DFT-PBEsol predicts that Zn₄Mg₃O₇ in R3m (+1% equibiaxial strain in (0001)) (remark: doubtful) has an εs of 8.
GAM gives ScRuNiAl in F-43m an E_f of -0.6 eV/atom.
DFT-PBEsol predicts that Ca3Mg2Cu2As4 in P-3m1 (on the lattice of Sr3Mg2Cu2As4) has a min. optical phonon freq. at Γ (imag. as negative) of 52.05 cm-1.
MACE-MPA-0 (machine-learned potential) gives AlNiP in F4̄3m an E_f of -0.5 eV/atom.
DFT-PBEsol gives L12 Ir₃Ti (at 10 gigapascals) a DOS near EF (about ±0.2 eV) of 0.633 states/eV per atom and a mean Fermi velocity ⟨vF⟩ of 5.121 10⁵ m/s.
PET-OMAD-S (machine-learned potential) gives α-cristobalite-like CO2 in P41212 a c44 of 198.1 GPa, an ω_max(Γ) of the simulation cell of 1239 cm-1, a νH of 0.110, a longitudinal sound velocity vl (polycrystalline) of 9.960 km s⁻¹, a polycrystalline transverse sound velocity of 6.595 km s⁻¹ and a θD^el of 1096 K. Measurements on CO2 (Pa-3) find a Poisson's ratio of 0.26 (80 K), a longitudinal speed of sound of 2.9 km/s (80 K, sound velocity measurement by Yamashita and Kato) and a transverse speed of sound of 1.65 km/s (80 K, sound velocity measurement by Yamashita and Kato). Measurements on CO2 (solid, Pa-3) find a Debye temperature of 140 K (calorimetric, from low-temperature heat capacity).
MS2 gives MgIn2SnAs4 in I-42m a theoretical Eg^dir of 0.512 eV.
DFT (r2SCAN) predicts that AuBaSi₃ in I4mm has a resistivity ρ at 300 K of 19 μΩ-cm.
DFT-PBEsol gives KSbTe₂ in P4mm (remark: doubtful) a c of 7.877 Å.
DFT (r2SCAN) gives Pt₄ScHfMg₂Sr₂ in C222 a mean nearest-neighbour (NN) distance of hafnium for a coordination number of 4 of 2.662 Å.
DFT (LDA) gives HgZnTeSe in Cm a theoretical energy gap of 0.0 eV.
HISS gives CuC₂N₂Se₂ in P1̄ (same cell size and shape as CuC₂N₂S₂) a net magnetic moment μ of 0.1 μB/atom.
WC gives VMg₄O₅ in I4/m (remark: not the ground state) a net magnetic moment μ of 0.3 μB/atom.
DFT (LDA) predicts that InBa₃N in Pm3̄m has a DOS near EF (about ±0.4 eV) of 1.229 states/eV per atom and an ω_max(Γ) of the simulation cell of 318.7 cm-1.
EAM (force field) predicts that PbAg₅ in R32 has a c44 of 15.41 GPa, a νH of 0.415, a longitudinal sound velocity vl (polycrystalline) of 3.107 km s⁻¹, a polycrystalline transverse sound velocity of 1.186 km s⁻¹ and a θD^el of 149.4 K.
DFT-PBEsol predicts that TaNbMo8 in Cmmm (remark: doubtful: it relaxed to a cell whose proportions differ from the given one's by over 8%) has a DOS near EF (about ±0.4 eV) of 0.524 states/eV per atom, an ω_max(Γ) of the simulation cell of 268.1 cm-1 and an enthalpy of mixing ΔH_mix from the I4/mmm end members TaMo₄ and NbMo₄ of 0.474 meV atom⁻¹.
hybrid DFT (HSE06) predicts that PtSrGe₃ in I4mm (ε_[001] = +3.6%, uniaxial) (remark: without LO-TO splitting) has a highest-frequency Γ mode without LO–TO splitting of 215 cm-1.
MACE-MPA-0 (machine-learned potential) gives CrB-type tantalum monoboride (shear strain of +3% between the [100] and [010] directions) a total energy per atom referenced to zero strain of 8.133 meV atom⁻¹ and a τ_shear of 7.659 GPa.
DFT-PBEsol gives WCrSi2C4 in P3m1 a mean atomic volume of 11 Å^3/atom.
hybrid DFT (HSE06) gives Ce₂N₂Se in P3̄m1 a mean atomic volume of 18 Å^3/atom.
DFT (r2SCAN) predicts that ZnHg₃Se₃Te in R3m has an ω_max(Γ) of the simulation cell of 190.9 cm-1.
HSE12 gives Ni₂BaSi in Pmmn a mean atomic volume of 20 Å^3/atom.
HSE12+SOC predicts that Bi₂OS₂ in P4/nmm (shear strain of +2.25% between the [001] and [100] directions) has a theoretical Eg^dir of 0.704 eV. When Bi2OS2 (P4/nmm) is measured, the optical gap is 0.99 eV (from a Tauc plot that assumes a direct transition, at an unstated temperature, by diffuse reflectance, on a powder).
DFT-PBEsol gives Cu₂Ti₃AgPt₄ in Pmmm an incompressibility of 194 GPa.